Simulation summary

Calculations on BiAs3Se6 [P2_1/m, monoclinic] (under biaxial strain of +1.5% in the (001) plane) with GGA-PBEsol yield a theoretical minimum direct band gap of 0.678 eV.
Calculations on SbS2 [C2/m, monoclinic] with HSE06+D3 yield a theoretical minimum direct band gap of 2.053 eV and a harmonic average of the effective mass of holes over crystal directions of 0.491 m_e.
With LDA, we obtain for BaZn2As2 [P-3m1] (-2% biaxial strain in the (0001) plane) a theoretical minimum direct band gap of 0.484 eV.
Calculations on GeHfO3 [Pm-3m, cubic] (at 6 GPa) with HSE yield a theoretical minimum direct band gap of 2.866 eV.
With HSE, we obtain for alpha-PbO2 [Pbcn] (-1.6% uniaxial strain along [100]) a theoretical minimum direct band gap of 0.179 eV.
Calculations on chalcopyrite copper aluminum telluride (-2.25% uniaxial deformation along [001]) with GGA-PBEsol yield a theoretical minimum direct band gap of 1.139 eV. Experiment gives unstrained CuAlTe2 (I-42d) a band gap of 2.06 eV.
Calculations on AgCuIn2Te4 [I-42m, tetragonal] with HSE yield a theoretical minimum direct band gap of 0.680 eV and a median optical excitation energy of 4.048 eV.
Calculations on MgCd2SSe2 [Cm, monoclinic] with optB86b-vdW yield a theoretical minimum direct band gap of 1.238 eV.
With DD-r2SCANH, we obtain for O1-nickel dioxide [P-3m1, trigonal] (-3% uniaxial deformation along [0001]) a theoretical minimum direct band gap of 2.411 eV.
Calculations on Sr4PbSnS6 [C2/m, monoclinic] with PBEsol+D3 yield a theoretical minimum direct band gap of 1.903 eV.
Calculations on TiSHCl [R3m, rhombohedral] (+1.6% (0001) biaxial strain, out-of-plane dimension fixed) with LDA yield a theoretical minimum direct band gap of 1.263 eV.
With rev-vdW-DF2, we obtain for SnAsS3 [R-3] a theoretical minimum direct band gap of 0.735 eV.